DFT results

At the r2SCAN level, Nb<sub>2</sub>MoNi [P4/mmm, no. 123] shows an electronic DOS in a window of about ±0.2 eV centered on the Fermi energy of 0.927 states/eV per atom, an average band velocity magnitude at E<sub>F</sub> of 3.288 10⁵ m/s, an intraband plasma frequency ω<sub>p</sub> (isotropic average) of 5.103 eV, an in-plane Drude plasma frequency of 4.899 eV, a free-carrier plasma energy in the c direction of 5.490 eV and an orientation-averaged ρλ product of 8.701 10⁻¹⁶ Ω m².
According to HSE06, SrYIr4 [F-43m] has an electronic DOS in a window of about ±0.2 eV centered on the Fermi energy of 0.694 states/eV per atom, a polycrystalline shear modulus in the Voigt-Reuss-Hill approximation of 65.94 GPa, a Young's modulus E in the Hill approximation of 177.3 GPa, an elastic modulus C<sub>11</sub> of 253.3 GPa, an elastic modulus C<sub>12</sub> of 158.0 GPa and an elastic modulus C<sub>44</sub> of 82.02 GPa.
At the PBEsol level, AuPdIn [C2/m, no. 12] shows an electronic DOS in a window of about ±0.2 eV centered on the Fermi energy of 0.380 states/eV per atom, a polycrystalline shear modulus in the Voigt-Reuss-Hill approximation of 18.15 GPa, a Young's modulus E in the Hill approximation of 52.27 GPa, an intraband plasma frequency ω<sub>p</sub> (isotropic average) of 7.161 eV, an orientation-averaged ρλ product of 9.244 10⁻¹⁶ Ω m² and a Poisson's ratio (Voigt–Reuss–Hill average) of 0.440.
At the PBEsol level, Mo2Nb3N5 [P-6m2] shows an electronic DOS in a window of about ±0.2 eV centered on the Fermi energy of 0.413 states/eV per atom, a polycrystalline shear modulus in the Voigt-Reuss-Hill approximation of 192.4 GPa, a Young's modulus E in the Hill approximation of 488.4 GPa, an elastic modulus C<sub>11</sub> of 616.6 GPa, an elastic modulus C<sub>12</sub> of 184.2 GPa and an elastic modulus C<sub>13</sub> of 208.9 GPa.
At the r2SCAN level, dimagnesium germanide (Mg<sub>2</sub>Ge) [P4/nmm, no. 129] shows an electronic DOS in a window of about ±0.2 eV centered on the Fermi energy of 0.245 states/eV per atom, a polycrystalline shear modulus in the Voigt-Reuss-Hill approximation of 33.50 GPa, a Young's modulus E in the Hill approximation of 83.72 GPa, a relative energy E<sub>rel</sub> (reference: Fm-3m structure) of 127.0 meV per atom, a Poisson's ratio (Voigt–Reuss–Hill average) of 0.249 and an aggregate compressional wave velocity V<sub>P</sub> of 5.499 km/s. As measured, Mg2Ge (Fm-3m) has a shear modulus of 46.9 GPa (single crystal, isotropic average of measured single-crystal elastic constants).
At the LDA level, FeCo2PdN [P4/mmm] shows an electronic DOS in a window of about ±0.2 eV centered on the Fermi energy of 1.065 states/eV per atom, a spin polarisation near the Fermi level of -54.70 % and a largest local spin magnetic moment μ<sub>spin</sub> of 2.544 Bohr magnetons.
According to LDA, Ag<sub>2</sub>Sb [Fm-3m, no. 225] has an electronic DOS in a window of about ±0.2 eV centered on the Fermi energy of 0.358 states/eV per atom, an average band velocity magnitude at E<sub>F</sub> of 9.624 10⁵ m/s, a polycrystalline shear modulus in the Voigt-Reuss-Hill approximation of 5.27 GPa, a Young's modulus E in the Hill approximation of 15.51 GPa, an elastic modulus C<sub>11</sub> of 91.88 GPa and an elastic modulus C<sub>12</sub> of 85.20 GPa.
At the LDA level, HfMo<sub>2</sub>Si<sub>2</sub>C<sub>5</sub> [P3m1, no. 156] (cell parameters taken from TiMo<sub>2</sub>Si<sub>2</sub>C<sub>5</sub>) shows an electronic DOS in a window of about ±0.2 eV centered on the Fermi energy of 0.346 states/eV per atom.
According to SCAN, Pd<sub>6</sub>Ag<sub>2</sub>B [Fm-3m, no. 225] (remark: doubtful) has an electronic DOS in a window of about ±0.2 eV centered on the Fermi energy of 0.323 states/eV per atom.
According to r2SCAN, MgCu2Ga [P4/mmm] (+1.2% shear strain between [100] and [001]) has an electronic DOS in a window of about ±0.2 eV centered on the Fermi energy of 0.256 states/eV per atom, an average band velocity magnitude at E<sub>F</sub> of 11.13 10⁵ m/s, a ΔE vs. the undeformed cell of 0.407 meV per atom and a tangential stress of 0.771 GPa.
According to mBEEF, MgTaCu<sub>2</sub> [P4/mmm, no. 123] has an electronic DOS in a window of about ±0.2 eV centered on the Fermi energy of 0.571 states/eV per atom and an average band velocity magnitude at E<sub>F</sub> of 5.840 10⁵ m/s.
At the r2SCAN level, plutonium(III) chloride (PuCl<sub>3</sub>) [P6<sub>3</sub>/m, no. 176] (biaxial ε<sub>∥</sub> = +4.5%, (0001) plane) (remark: doubtful) shows an electronic DOS in a window of about ±0.2 eV centered on the Fermi energy of 1.249 states/eV per atom and a spin polarisation near the Fermi level of 100 %.